crystal  space group  system  expt.  theory  result
Mo<sub>2</sub>S  P4/nmm  -  -  r2SCAN  density 7.40 g/cm³; energy above competing phases 247 meV/atom; cohesive energy 4.98 eV/atom; states at Fermi level 0.59 per eV per atom
PdIn  P2<sub>1</sub>3  -  -  r2SCAN+rVV10  bulk modulus 132 GPa
cubic potassium tantalate  -  temperature: 300  thermal conductivity = 13.1 W/(m K) (300 K)  r2SCAN  lattice thermal conductivity along c at 300 K by the Boltzmann equation in r2SCAN 9.43 W/(m K)
Pb<sub>2</sub>TeS  Pmn2<sub>1</sub>  -  -  r2SCAN  bulk modulus 38 GPa
ScBeSi  I4<sub>1</sub>md  -  -  phonons alone in r2SCAN, at 300 K  mean free path of electrons at 300 K in r2SCAN, with any correction for spin-orbit coupling 8.3 nm; phonon-limited resistivity at 300 K 17.03 μΩ cm
monoclinic sodium nickel oxide  -  -  volume = 9.98 Å³/atom (diffraction)  r2SCAN  volume 10 Å³ per atom
IrTe<sub>3</sub>  Im-3  (100) face  -  r2SCAN+rVV10  work function 5.0 eV
YTe2S  Cmcm  -  -  r2SCAN+rVV10, from the Fermi surface  mean plasma frequency 6.77 eV
BNSe  P2<sub>1</sub>  -  -  r2SCAN+rVV10, harmonic  lowest optical phonon at Γ (negative if imaginary) by r2SCAN 7 cm⁻¹; highest phonon at Γ without the LO shift by r2SCAN 1374 cm⁻¹; lowest phonon among the waves that double the cell (negative if imaginary) by r2SCAN 3 cm⁻¹; most imaginary phonon (negative, or 0 if there is none) by r2SCAN 0 cm⁻¹; top of the phonon spectrum by r2SCAN 1546 cm⁻¹; mean phonon frequency by r2SCAN 603 cm⁻¹
WRuOs  Ama2  -  -  r2SCAN  formation energy 0.1 eV per atom
Li<sub>2</sub>In<sub>2</sub>AlGe<sub>2</sub>As  Cmc2<sub>1</sub>  -  -  r2SCAN  density 4.76 g/cm³; energy above competing phases 90 meV/atom; cohesive energy 3.08 eV/atom
Ca<sub>2</sub>CrRe<sub>2</sub>O<sub>12</sub>  C2/c  (11-1) face, non-spin-polarized  -  r2SCAN  ionization potential 7.9 eV